DFT results

Task: estimate the r2SCAN result for tetragonal MnNaKF4 (I4mm).
Answer: maximum local spin moment 4.131 μ_B

Q: What does PBE give for cubic Cr4GaCuS8 (F-43m)?
A: The maximum local spin moment is 2.668 μ_B.
In experiments on Cr4GaCuS8 (F-43m), the ordered moment is 2.47 μB (for Cr, 2 K, powder neutron diffraction).

Q: What does PBE+U give for orthorhombic Ni17Gd2Si9 (Fmmm)?
A: The maximum local spin moment is 6.890 μ_B.

Task: estimate the r2SCAN result for rhombohedral CrAgS2 (R3m).
Answer: maximum local spin moment 3.001 μ_B
In experiments on it, the ordered moment is 2.66 μB (for Cr, 1.5 K, neutron powder diffraction).

Q: What does RPBE give for BaFe2PbO6 (P4/mmm) (-0.8% biaxial strain in the (001) plane)?
A: The maximum local spin moment is 2.925 μ_B.

Q: What does r2SCAN+rVV10 give for Zn2NiO3 (P-3m1) (-3% biaxial strain in the (0001) plane, other dimensions held)?
A: The maximum local spin moment is 1.616 μ_B, the elastic strain energy is 26.90 meV per atom and the mean in-plane stress (negative in compression) is -16.28 GPa.

Task: estimate the PBE+U result for cubic Mn7KO12 (Im-3).
Answer: maximum local spin moment 3.980 μ_B

Q: What does PBE+U give for monoclinic Fe2Li4O5 (C2/c)?
A: The maximum local spin moment is 4.150 μ_B.

Task: estimate the PBE+U result for tetragonal V2YGdO8 (I-4m2).
Answer: maximum local spin moment 6.840 μ_B

Task: estimate the PBEsol+U result for Cr2CaO4 spinel (magnetic ordering: ferromagnetic).
Answer: maximum local spin moment 2.799 μ_B
In experiments on Cr2CaO4 (Pnma), the ordered moment is 2.88 μB (for Cr, 1.5 K, neutron powder diffraction).

Task: estimate the r2SCAN result for monoclinic NiMn2TeO6 (P21/c).
Answer: maximum local spin moment 4.540 μ_B

Task: estimate the PBEsol+U result for rhombohedral GaSc3Cu2O8 (R-3m).
Answer: maximum local spin moment 0.837 μ_B

Task: estimate the AM05 result for monoclinic AlFeBi2O6 (C2/m) (remark: doubtful).
Answer: maximum local spin moment 2.274 μ_B

Task: estimate the r2SCAN result for monoclinic FeSO3F (P21/c).
Answer: maximum local spin moment 4.170 μ_B

Task: estimate the rev-vdW-DF2+U result for monoclinic ZnMnTe2 (Cm) (under biaxial strain of +0.75% in the (010) plane).
Answer: maximum local spin moment 4.531 μ_B

Q: What does PBE+U give for rhombohedral Cr3LiRb2F12 (R-3m)?
A: The maximum local spin moment is 2.900 μ_B.

Task: estimate the HSE06 result for cubic CoS2 (Pa-3).
Answer: maximum local spin moment 1.121 μ_B
Experiment gives it an ordered moment of 0.85 μB (for Co, neutron diffraction).

Task: estimate the PBE+U result for trigonal In4Eu3Si6 (P-3m1).
Answer: maximum local spin moment 6.720 μ_B

Q: What does r2SCAN give for triclinic Ni7Ba2F18 (P-1)?
A: The maximum local spin moment is 1.750 μ_B.

Q: What does PBE+U give for Co2Te2O9 (Fdd2)?
A: The maximum local spin moment is 0.890 μ_B.

Q: What does HSE06 give for rhombohedral FeBi2LaO6 (R3)?
A: The maximum local spin moment is 4.190 μ_B.

Q: What does r2SCAN give for Sr3LuFeO6 (R-3c)?
A: The maximum local spin moment is 4.060 μ_B.

Task: estimate the LDA result for triclinic MnBr2 (P-1) (in the unit cell of CrBr2).
Answer: maximum local spin moment 4.679 μ_B
When unstrained MnBr2 (CdI2 type, P-3m1) is measured, the ordered moment is 5 μB (for Mn).

Task: estimate the vdW-DF2 result for monoclinic FeNaO2 (C2/m).
Answer: maximum local spin moment 3.789 μ_B
Experimentally, FeNaO2 (β, Pna21) has an ordered moment of 4.2 μB (for Fe, 290 K).